Simulation summary

- cubic RbCl (Pm3̄m, No. 221), (1 1 0) slab, 13.7 Å thick: PBEsol+D3 valence band maximum below the vacuum level 5.12 eV
- orthorhombic SrCaGe (Pnma, No. 62), (0 0 1) slab, 18.4 Å thick: HSE06@PBE valence band maximum below the vacuum level 2.66 eV
- 3R-CuInO₂, (112̄0) slab, 8.4 Å thick: PBE valence band maximum below the vacuum level 4.59 eV
- γ-LiBO₂, (1 1 0) slab, 8.9 Å thick: PBEsol+D3 valence band maximum below the vacuum level 6.39 eV
- trigonal MgCdZn₂S₄ (P3m1, No. 156), (112̄0) slab, 5.9 Å thick: HSE06@PBE valence band maximum below the vacuum level 6.85 eV
- MnPtS4 (P2/m), sheet, 1 layer: PBE valence band maximum below the vacuum level 6.07 eV
- trigonal MgZnO₂ (P3m1, No. 156), (112̄0) slab, 4.9 Å thick: PBE valence band maximum below the vacuum level 5.67 eV
- Cd2SeTe (P3m1), (11-20) surface, 6.7 Å film: PBE valence band maximum below the vacuum level 5.56 eV
- trigonal YAlN₂ (P3m1, No. 156), (112̄0) slab, 8.6 Å thick: PBEsol valence band maximum below the vacuum level 3.89 eV
- trigonal In₂GaAs₃ (P3m1, No. 156), (112̄0) slab, 4.3 Å thick: PBE valence band maximum below the vacuum level 5.17 eV
- Ga3AlAs4 (P3m1), (11-20) surface, 8.0 Å film: LDA valence band maximum below the vacuum level 5.40 eV
- AlVC2 (P63mc), (10-10) surface, 5.7 Å film: PBEsol valence band maximum below the vacuum level 5.22 eV
- cubic Si (Ia3̄, No. 206), (1 1 0) slab, hydrogen-terminated film, 7.1 Å thick: PBE valence band maximum below the vacuum level 4.71 eV
- trigonal ScAlN₂ (P3m1, No. 156), (112̄0) slab, 8.3 Å thick: PBE valence band maximum below the vacuum level 4.27 eV
- Hg3S2Se (Cm), (010) surface, 12.6 Å film: PBE+D3 valence band maximum below the vacuum level 5.49 eV
- BiSb₃Te₆, neutral point defect V(Te) (site 1 of 6) in a sheet, calculated in a cell of 20 atoms: HSE06@PBE (remark: doubtful) valence band maximum below the vacuum level 4.81 eV
- monoclinic NiPS₃ (C2/m, No. 12), ultrathin sheet, 1 layer thick: r²SCAN (remark: not the ground state) valence band maximum below the vacuum level 5.64 eV [measured: NiPS3 (C2/m): ionisation energy 6.2 eV (UV photoelectron spectroscopy)]
- Ga3AlAs2Sb2 (P3m1), (11-20) surface, 6.3 Å film: PBE valence band maximum below the vacuum level 5.02 eV
- trigonal MgHgO₂ (P3m1, No. 156), (112̄0) slab, 8.4 Å thick: PBE valence band maximum below the vacuum level 5.49 eV
- trigonal CaMg₂Sb₂ (P3̄m1, No. 164), (101̄1) slab, 17.7 Å thick: HSE06 valence band maximum below the vacuum level 5.29 eV
- ZrSn3Se8 (P-3m1), sheet, 2 layers: HSE06 valence band maximum below the vacuum level 6.52 eV
- TlCl (Fm-3m), (001) surface, 16.3 Å film: PBE0@PBE valence band maximum below the vacuum level 6.52 eV
- α-CuInSe₂, (1 1 0) slab, 6.1 Å thick: LDA valence band maximum below the vacuum level 5.45 eV [measured: CuInSe2 (I-42d): ionisation energy 5.65 eV (single crystal, (011) face, photoelectron spectroscopy)]
- monoclinic Sc₄Se₃Te₃ (P2/m, No. 10), ultrathin sheet, 2-layer stack: PBE+D3(BJ) valence band maximum below the vacuum level 5.39 eV
- monoclinic SnGe₄Se₂Te₃ (Cm, No. 8), (0 1 0) slab, 8.2 Å thick: PBEsol valence band maximum below the vacuum level 4.69 eV
- trigonal CaAl₂Si₂ (P3̄m1, No. 164), (112̄0) slab, 8.3 Å thick: PBE valence band maximum below the vacuum level 3.92 eV
- trigonal In₂AlP₂As (P3m1, No. 156), (112̄0) slab, 6.1 Å thick: RPBE valence band maximum below the vacuum level 5.11 eV
- fergusonite LaNbO₄, (0 1 0) slab, 11.4 Å thick: PBEsol valence band maximum below the vacuum level 6.88 eV
- monoclinic Hf₄S₅Se₃ (Cm, No. 8), ultrathin sheet, 1 layer thick: vdW-DF-cx valence band maximum below the vacuum level 6.09 eV
- SnPbSSe, sheet: HSE06 (remark: doubtful) valence band maximum below the vacuum level 4.33 eV
- chalcostibite CuSbS₂, (1 0 0) slab, 15.0 Å thick: r²SCAN valence band maximum below the vacuum level 5.10 eV [measured: CuSbS2 (Pnma): ionisation energy 4.98 eV (surface cleaned in vacuo, no thermal treatment, Sb- and S-rich surface, XPS)]
- rhombohedral InGaSe₂ (R3m, No. 160), ultrathin sheet, 2-layer stack: revTPSS (remark: doubtful) valence band maximum below the vacuum level 5.41 eV